Within rVV10, C10H8Br2I2N2Pd (P-1) is found to have a lowest optical phonon at the zone centre (negative if imaginary) of 31.80 cm⁻¹.
C2N4O4Te3 (C2/c) (+2% uniaxial strain along [100]) was studied in HSEsol, where its computed band gap equals 1.26 eV.
As measured, unstrained TiS2 (P-3m1) has a volume of 19.14 Å³/atom (diffraction). 1T-TiS2 (P-3m1) (+2% uniaxial strain along [0001]) was studied in rev-vdW-DF2, where its volume equals 19.0 Å³ per atom.
Within AM05, Ti2SnN (P63/mmc) (+2% biaxial strain in the (0001) plane) is found to have a density of states within about 0.2 eV of the Fermi level of 0.701 states/eV per atom.
When unstrained SnO2 (P42/mnm) is measured, the band gap is 3.6 eV (bulk). Within TASK, rutile SnO<sub>2</sub> (+1.6% uniaxial deformation along [110]) is found to have a computed band gap of 2.66 eV.
Within HSE06, AgRu2Al3In (Amm2) (+1.2% biaxial strain in the (001) plane) is found to have a density of states within about 0.4 eV of the Fermi level of 0.216 states/eV per atom.
MgCdPb2O4 (Pmm2) (on the lattice of MgCdSn2O4) was studied in r²SCAN+rVV10 (remark: doubtful), where its electron effective mass equals 0.47 electron masses.
Within Stillinger-Weber (force field), rhombohedral CdZn<sub>4</sub>Se<sub>4</sub>Te (R3m) is found to have an elastic constant C44 of 22.73 GPa, a Poisson's ratio (Hill average) of 0.314, a longitudinal speed of sound in a polycrystal of 4.413 km/s, a transverse speed of sound in a polycrystal of 2.297 km/s and an elastic Debye temperature of 262.6 K.
monoclinic Pb<sub>3</sub>S<sub>2</sub>Te (C2/m) (ordered variant in C2/m) was studied in r²SCAN (remark: doubtful), where its electron effective mass equals 0.17 electron masses.
orthorhombic intermetallic TiTaCu<sub>5</sub>Pt (Pmm2) was studied in EAM (force field), where its volume equals 13.5 Å³ per atom.
tetragonal intermetallic HfTa<sub>2</sub>Mn<sub>3</sub> (I4/mmm) (I4/mmm configuration, 56% heteroatomic pairs) was studied in r²SCAN (remark: doubtful: it includes the strain energy of another functional's geometry), where its energy relative to the P4/mmm order equals 4.613 meV/atom.
Within PET-OMat-S (machine-learned potential), orthorhombic intermetallic Nb<sub>8</sub>Co<sub>3</sub>Cu (C222) is found to have a volume of 15.8 Å³ per atom.
Within r²SCAN+rVV10, orthorhombic intermetallic Mn<sub>2</sub>Ag<sub>5</sub>Ga (Pbam) (remark: not the ground state) is found to have a volume of 16.5 Å³ per atom.
orthorhombic Zn<sub>7</sub>S<sub>3</sub>Se<sub>4</sub> (Imm2) ((001)-plane biaxial strain: +0.5%) was studied in r²SCAN, where its computed band gap equals 1.98 eV.
Hg2SiS4 (I-42m) was studied in HSE06, where its computed smallest direct gap equals 2.421 eV, its shear modulus (Hill average) equals 16.10 GPa, its Young's modulus (Hill average) equals 42.11 GPa, its elastic constant C11 equals 48.26 GPa, its elastic constant C12 equals 25.02 GPa and its elastic constant C13 equals 32.97 GPa.
Within MS0, tetragonal ordered RuIn<sub>0.2</sub>Al<sub>0.8</sub> (P4/mmm) (remark: doubtful: it includes the strain energy of another functional's geometry) is found to have a formation energy of -0.57 eV per atom.
Experiment gives NiMoO4 (C2/m) an ordered moment of 1.62 μB (for Ni, 1.5 K, neutron powder diffraction). wolframite-type NiMoO4 (P2/c) was studied in LDA+U, where its largest spin moment on one atom equals 1.666 μB.
Ru5Co2 (C2/m) (spins 120° spiral) was studied in PBEsol, where its density of states within about 0.4 eV of the Fermi level equals 1.381 states/eV per atom, its largest spin moment on one atom equals 0.885 μB and its energy relative to the parallel start equals 115.3 meV per Co atom.
Within PET-OMAD-S+D3(BJ) (machine-learned potential), C7H3IN4 (P21) (at 3 GPa) is found to have a lowest optical phonon at the zone centre (negative if imaginary) of -91.82 cm⁻¹.
Within r²SCAN, tetragonal intermetallic Sc<sub>5</sub>Pt<sub>4</sub>Li (P4/mmm) ((001)-plane biaxial strain: -2.4%) is found to have a lattice constant a of 3.292 Å, a lattice constant c of 16.76 Å, a density of 9.255 g/cm³, a mean distance to the nearest neighbour of 2.828 Å, a shortest distance from Li to its first shell of neighbours of 3.006 Å and a longest distance from Li to its first shell of neighbours of 3.411 Å.
Within HSE06, cubic lanthanum samarium nitride (LaSm<sub>3</sub>N<sub>4</sub>) (Pm-3m) (ε = -3.6% along [110], all other strain components zero) is found to have a largest spin moment on one atom of 4.958 μB.
Within AM05, cubic intermetallic Ti<sub>6</sub>NiIn (Pm-3) (pressure: 1.5 GPa) is found to have a density of states within about 0.2 eV of the Fermi level of 1.220 states/eV per atom.
Within r²SCAN, orthorhombic VPSe (Immm) ((001) in-plane biaxial strain of +2.25%, no out-of-plane cell relaxation) is found to have a magnetic moment of 0.27 μB per atom.
tetragonal intermetallic Fe<sub>4</sub>IrAl<sub>5</sub> (P4/mmm) ((001)-plane biaxial strain: -0.8%) was studied in MGGAC, where its computed band gap equals 0.00 eV.